{"formula": "intermetallic Ti₆V₆Cr₂Cu", "sg": "Fmmm, No. 69", "xc": "r2SCAN", "remark": "doubtful", "volume [Å³ per atom]": 15}
{"formula": "SnPbO₃ (tin lead oxide)", "sg": "R3̄, No. 148", "xc": "LDA", "volume [Å³ per atom]": 16, "observed": "SnPbO3 (Fd-3m): volume = 15.39 Å³/atom (diffraction)"}